First-principles data

When ScGe in Cmcm (+0.5% biaxial strain in the (100) plane) is calculated with MACE-MPA-0 (machine-learned potential), the cell volume per atom is 19.4 Å³/atom.
Experiment gives unstrained SiO2 (C2221) a volume of 15.08 Å³/atom (diffraction). When SiO<sub>2</sub> (silica) in C222<sub>1</sub> (uniaxially strained by +1% along [001]) is calculated with WC, the cell volume per atom is 15.8 Å³/atom.
We ran r²SCAN+rVV10 on SnGeO2 in P4mm and found that its cell volume per atom is 15.3 Å³/atom.
When unstrained Cu3Sn (Cmcm) is measured, the volume is 14.29 Å³/atom (293 K, diffraction). We ran PBEsol on Cu<sub>3</sub>Sn in P6<sub>3</sub>/mmc (uniaxially strained by -1.5% along [1-100]) and found that its cell volume per atom is 13.8 Å³/atom.
When gamma-Ge<sub>2</sub>SiN<sub>4</sub> is calculated with AM05, the cell volume per atom is 9.4 Å³/atom.
Experiment gives PbBr2 (Pnma) a volume of 30.34 Å³/atom (diffraction). When PbBr<sub>2</sub> (lead bromide) in Cmce is calculated with rev-vdW-DF2, the cell volume per atom is 36.2 Å³/atom.
Experimentally, Al (Fm-3m) has a volume of 16.60 Å³/atom (diffraction). When hcp Al in P63/mmc is calculated with revPBE, the cell volume per atom is 16.5 Å³/atom.
When 3R-MoSSe is calculated with LDA, the cell volume per atom is 18.1 Å³/atom.